Computed values

Formula; Symmetry; Case; Theory; Remark; Theoretical VBM–CBM gap [eV]; experiment
rhombohedral LiNiOS; No. 160; -; DFT-PBE; -; 0.00; -
(100)-oriented orthorhombic GeSi5 surface; No. 44; film thickness: 3.9 Å, termination: H; hybrid DFT (HSE06); -; 2.92; -
Ba3GaN3; P63/m; -; PBE0@PBE; -; 1.94; -
(10-10)-oriented wurtzite indium phosphide surface; -; 3.6 Å thick layer; HSE06@PBE; -; 2.33; InP (P63mc): band gap 1.42 eV (nanostructure, 300 K, photoluminescence)
SrCdSbF; P4/nmm; -; HSE06@PBE; -; 1.36; -
(110)-oriented zinc telluride surface; -; 8.7 Å thick layer; HSE06@PBE; -; 2.50; bulk ZnTe (F-43m): band gap 2.26 eV
ceria (CeO2); No. 225; -; HSEsol; -; 3.63; band gap 3.2 eV (cubic)
Bi5SbTe9; Cm; sheet, 2 layers; PBE0@PBE; -; 1.32; -
(001)-oriented monoclinic GeSiO4 surface; No. 4; 14.1 Å thick layer; HSE06@PBE; -; 4.84; -
(010)-oriented orthorhombic TiRuO4 surface; No. 65; 6.6 Å thick layer; hybrid DFT (HSE06); -; 1.07; -
Sb2Se2Te; R3m; sheet, 1 layer; DFT-PBEsol; -; 0.72; -
(010)-oriented monoclinic TaNb2N3 surface; No. 8; 4.4 Å thick layer; DFT-PBEsol; -; 0.00; -
(11-20)-oriented rhombohedral Li2BiNbO6 surface; No. 148; 5.3 Å thick layer; DFT-PBE; -; 1.12; -
(11-20)-oriented hexagonal La2AgCuSi2 surface; No. 187; 6.4 Å thick layer; DFT-PBEsol; -; 0.00; -
orthorhombic lead selenide; No. 63; -; rev-vdW-DF2; -; 0.74; PbSe (phase not stated): band gap 0.26 eV (direct, at L point)
monoclinic BiSbSeTe2; No. 10; -; HSE03; -; 0.34; -
(100)-oriented tetragonal TiCd surface; No. 129; 7.2 Å thick layer; DFT-PBE; -; 0.00; -
BaS2; Cmmm; -; DFT-PBE; -; 1.31; BaS2 (C2/c): band gap 2.72 eV (nanostructure, diffuse reflectance)
(100)-oriented orthorhombic lanthanum scandate surface; No. 62; 5.8 Å thick layer; B3LYP; -; 4.84; bulk LaScO3 (Pnma): band gap 6.0 eV (onset of optical conductivity)
Al3InP2Sb2; Cm; (010) surface, 8.4 Å film; HSEsol; -; 1.71; -
cubic perovskite barium stannate; -; -; HSE06@PBE; -; 2.09; band gap 3.17 eV (cubic perovskite, single crystal, 5 K, optical absorption)
orthorhombic Ca3Au; No. 62; -; DFT-PBEsol; -; 0.00; -
PbCdSSe; R3m; -; rev-vdW-DF2; -; 1.13; -
(001)-oriented rock salt cesium iodide surface; -; 11.7 Å thick layer; HSE06+D3(BJ); -; 4.82; bulk CsI (Pm-3m): band gap 6.2 eV
(010)-oriented orthorhombic tantalum pentoxide surface; No. 59; 6.5 Å thick layer; DFT (r2SCAN); -; 2.37; bulk Ta2O5 (phase not stated): band gap 4.2 eV (300 K)
cubic mercury indium sulfide; No. 227; -; DFT-PBEsol; -; 0.45; band gap 2.0 eV (spinel, 300 K, direct, optical)
monoclinic Ag4SeTe; No. 7; -; DFT (r2SCAN); doubtful: the gap is so narrow that the bands may be crossed or inverted; 0.13; -
GaAlO3; R3c; (11-20) surface, 9.9 Å film; DFT-PBE; -; 2.13; GaAlO3 (alloy, R-3c): band gap 6.45 eV (film, XPS energy-loss onset)
orthorhombic CoPd2Ni; No. 25; -; WC; -; 0.00; -
Se; P3121; -; rev-vdW-DF2; -; 0.45; band gap 1.75 eV (300 K)
cubic Sr2HfSiO6; No. 225; -; DFT-PBEsol; -; 4.29; -
TlIn2I3; -; free-standing 2D crystal; hybrid DFT (HSE06); -; 2.90; -